Computed values

Crystal; Symmetry; Method; Result; experimental value
Cr₁₅Ta₁₆WO₈₈; R3m; HSE06 hybrid DFT; theoretical band gap with SOC 3.10 eV; -
alpha-zirconium(101̄2) surface; -; r2SCAN+rVV10; work function Φ 3.52 eV; Zr (P63/mmc): work function 4.05 eV (photoelectric measurement)